Calculated properties

## fluorite-type Ga2Au
r2SCAN results
volume: 19.0 Å³ per atom
measured: volume = 18.57 Å³/atom (diffraction)

## Al4GaP4As [R3m, no. 160], (11-20) slab, 7.8 Å thick film
HSE06 results
electron affinity: 4.02 eV

## Ga2Li2SiGe [P-4m2, no. 115], neutral Ga on the Si site (Ga_{Si}), supercell size: 24 atoms
r2SCAN results
density of states within about 0.4 eV of the Fermi level: 0.102 states/eV per atom

## Nb2RuPt [P4/mmm]
r2SCAN results
density of states within about 0.4 eV of the Fermi level: 0.794 states/eV per atom

## WC-type molybdenum phosphide, (11-20) slab, 9.7 Å thick film
PBE results
surface energy: 2.38 J/m²

## SnGeSi2O8 [C2, no. 5]
HSE06@PBE results
calculated band gap: 5.25 eV

## Bi2Sb2SeTe5, neutral vacant Te site (Va_{Te}) (next to 2 Bi and 1 Sb) in a sheet, 20-atom host supercell, chemical potentials taken from the elemental phases
LDA results
remark: doubtful: it includes the strain energy of another functional's geometry
formation energy: 1.24 eV

## PbCdTi2 [Pmmm, no. 47], In substitutional on Cd (In_{Cd}), substitution level 1/8
PBE results
lattice constant a: 3.082 Å
lattice constant b: 4.244 Å
lattice constant c: 6.097 Å
mean distance from the doped site to its 12 nearest neighbours: 3.034 Å
change in volume per atom: 0.318 %

## hexagonal lithium phosphide, Si substitutional on P (Si_{P}), doped at 1 in 18, biaxially strained by +2% in the (0001) plane
HSE03 results
calculated widest gap near the Fermi level: 0.518 eV
calculated gap between filled and empty levels: 0.224 eV
largest spin moment on one atom: 0.157 μB

## AuNa2As [Cmcm, no. 63]
PET-OMat-S (machine-learned potential) results
volume: 23.4 Å³ per atom

## GaAlO3 [R3c, no. 161], Si substitutional on Al (Si_{Al}), with 12.5% silicon
revTPSS results
calculated widest gap near the Fermi level: 3.789 eV
calculated gap between filled and empty levels: 0.000 eV
measured: GaAlO3 (alloy, R-3c): band gap = 6.45 eV (film, XPS energy-loss onset)

## Ag2ClBr [R-3m, no. 166]
PBE results
lattice constant a: 4.054 Å
lattice constant c: 19.76 Å
density: 5.864 g/cm³
mean distance to the nearest neighbour: 2.845 Å
shortest distance between two atoms: 2.828 Å